DFT results

Pb<sub>6</sub>S<sub>5</sub>Se (space group C2/m, No. 12)
functional: DFT (PBE)
remark: doubtful: it includes the strain energy of another functional's geometry
E<sub>form</sub>: -0.61 eV per atom

ordered Mg<sub>0.25</sub>Zn<sub>0.75</sub>O (space group Amm2, No. 38)
functional: r2SCAN meta-GGA
electron band mass: 0.26 mₑ

niobium (space group Im-3m, No. 229), neutral V<sub>Nb</sub> center, 32-atom cell, from the pure elements
functional: rSCAN
remark: doubtful: it includes the strain energy of another functional's geometry
formation energy: 2.61 eV
experiment: Nb (Im-3m): vacancy formation energy 2.65 eV (by positron annihilation)

ordered W<sub>0.5</sub>Mo<sub>0.5</sub>O<sub>3</sub> (space group Pm, No. 6), vanadium at the W position, 1 in 4
functional: rev-vdW-DF2
lattice parameter a: 3.801 Å
cell length b: 3.727 Å
c-axis lattice parameter: 7.350 Å
average bond length at the dopant site (5 nearest neighbors): 1.848 Å
change in average atomic volume: -0.583 %

TiGaCl6, sheet
functional: HSE06 hybrid DFT
remark: doubtful
calculated width of the largest electronic gap close to E<sub>F</sub>: 2.202 eV

In<sub>5</sub>GaSbPAs<sub>4</sub> (space group Pm, No. 6)
functional: DFT (PBE)
average distance d<sub>avg</sub> from P to the 4 nearest atoms: 2.588 Å
average distance d<sub>avg</sub> from Sb to the 4 nearest atoms: 2.801 Å

Ti3V2Si3 (space group P63/mcm)
functional: r2SCAN meta-GGA
E<sub>form</sub>: -0.80 eV per atom

magnesium metagermanate (space group Cm, No. 8)
functional: MACE-MPA-0+D3(BJ) (machine-learned potential)
G<sub>VRH</sub>: 55.65 GPa
polycrystalline Young's modulus (Hill): 144.6 GPa
Poisson's ratio (Voigt–Reuss–Hill average): 0.299

TiSnS<sub>3</sub>Se (space group P3m1, No. 156), neutral Sn<sub>Ti</sub> center, 24-atom cell, from the pure elements
functional: DFT (PBEsol)
remark: doubtful: it includes the strain energy of another functional's geometry
formation energy: 2.92 eV

LaScTa2O8 (space group Cm)
functional: optB88-vdW
E<sub>form</sub>: -3.58 eV per atom

hafnium silicate (space group I-4m2, No. 119), (100) surface plane, 7.5 Å film
functional: HSE06@PBE
calculated E<sub>gap</sub>: 4.90 eV
experiment: bulk HfSiO4 (amorphous): band gap 6.0 eV

rutile VO2 (space group P42/mnm), (001) surface, 5.6 Å film
functional: DFT (PBEsol)
vacuum work function: 4.81 eV
experiment: VO2 (P21/c): work function 4.81 eV

hafnium ditelluride, isolated sheet
functional: HSE06 hybrid DFT
calculated E<sub>gap</sub>: 0.34 eV

Nb2WCN2(010) slab (space group Amm2), 8.8 Å thick
functional: DFT (PBE)
remark: doubtful: it includes the strain energy of another functional's geometry
surface energy: 2.88 J/m²

W2Mo3S3Se7 (space group Cm), sheet, 1 layer
functional: r²SCAN+D3(BJ)
remark: doubtful
EA: 4.02 eV

Y2In2Ga3AlN8 (space group Pm)
functional: HSE06 hybrid DFT
remark: doubtful: it includes the strain energy of another functional's geometry
ΔH<sub>mix</sub> relative to In<sub>4</sub>Ga<sub>3</sub>AlN<sub>8</sub> (Pm) and Y<sub>4</sub>Ga<sub>3</sub>AlN<sub>8</sub> (Pm): 22.23 meV per atom

K<sub>2</sub>NaGaAs<sub>2</sub> (space group C2/c, No. 15)
functional: mBJ
calculated width of the largest electronic gap close to E<sub>F</sub>: 2.248 eV
calculated HOMO-LUMO energy gap ΔE<sub>HL</sub>: 2.248 eV

ordered ZnSe<sub>0.5</sub>Te<sub>0.5</sub> (space group P3m1, No. 156), (11-20) surface plane, 6.2 Å film
functional: RPBE
ionization potential (IP): 5.50 eV

Ce<sub>2</sub>NAs, (11-20) thin film, about 8 Å thick (on the ordered crystal's own axes), with La for the outermost Ce
functional: DFT (PBEsol)
net magnetic moment μ: 0.18 μ_B/atom

disilicon dinitride oxide (space group Cmc2<sub>1</sub>, No. 36)
functional: MACE-MPA-0 (machine-learned potential)
average volume per atom: 12.2 Å^3/atom
experiment: volume 11.82 Å³/atom (diffraction)

In<sub>2</sub>Ga<sub>2</sub>S<sub>3</sub>Se (space group P3m1, No. 156), neutral Ga<sub>In</sub> center (next to 1 In and 3 Se), under +1.5% of biaxial strain in the (0001) plane, 32-atom cell
functional: PBE+D3(BJ)
mean radial displacement of the defect's first coordination shell (positive outward): -0.130 Å
largest host-atom relaxation distance: 0.195 Å

Hf<sub>2</sub>ZrS<sub>6</sub> (space group P-3m1, No. 164), P<sub>S</sub> center (site 2 of 3), 1 in 24
functional: DFT-LDA
remark: doubtful
M<sub>tot</sub> per cell: 0.004 μB
maximum site-projected spin moment: 0.001 μB

FeAl (space group Pm-3m), (110) surface, 4.0 Å film
functional: DFT (PBEsol)
remark: doubtful
N(E) within ~0.2 eV of E<sub>F</sub>: 1.016 states/eV per atom

MgRuSn<sub>4</sub> (space group I4/mcm, No. 140), Cd<sub>Mg</sub> center, 1 in 4
functional: DFT (PBE)
energy of substitution: 0.74 eV